BaPt (P6₃/mmc) by r²SCAN -> volume per atom 30.5 Å3/atom [measured: volume = 30.01 Å³/atom (293 K, diffraction)]
18R-zinc sulphide by rev-vdW-DF2 -> volume per atom 20.0 Å3/atom [measured: ZnS (8-layer polytype, P63mc): volume = 19.71 Å³/atom (diffraction)]
Nb₂Tl (I4/mmm) by HISS -> volume per atom 19.3 Å3/atom
Li2CrO2 (P-3m1) by GGA-PBEsol (remark: not the ground state) -> volume per atom 12.4 Å3/atom